Simulation summary

Compound, Symmetry, System, Method, Volume [Å³/atom], experiment
21R-SiC, No. 160, -0.8% biaxial strain in the (0001) plane, DFT (PBEsol), 10, unstrained SiC (P3m1): volume = 10.34 Å³/atom (diffraction)
VNiSi, No. 216, -, DFT (PBEsol), 13, -
Cs2Pb2Br5I, No. 65, -0.8% biaxial strain in the (010) plane, DFT-LDA, 39, -
α-NaOH, No. 63, started as P21/m, SevenNet-l3i5+D3(BJ) (machine-learned potential), 10, NaOH (P21/m): volume = 10.98 Å³/atom (diffraction)
monoclinic Na2CO3, -, +1.5% biaxial strain in the (001) plane, DFT (PBEsol), 12, unstrained Na2CO3 (C2/m): volume = 11.52 Å³/atom (diffraction)
Y3ScO6, R3, -, MACE-MPA-0 (machine-learned potential), 15, -
InGa3O6, Cm, -, SevenNet-0 (machine-learned potential), 12, -
Ga6AsSb5, No. 8, -, DFT (PBEsol), 28, -
ScHfH4, No. 166, -, PET-MAD-S 1.6 (machine-learned potential), 9, -
Sn2GeTe3, No. 164, -1.2% uniaxial strain along [1-100], DFT (PBE), 31, -
ordered CdS0.5Se0.5, No. 156, P3m1 order with 50% unlike pairs, Stillinger-Weber (force field), 26, -
NbSiC2, No. 160, +1.5% uniaxial strain along [1-100], DFT (PBEsol), 12, -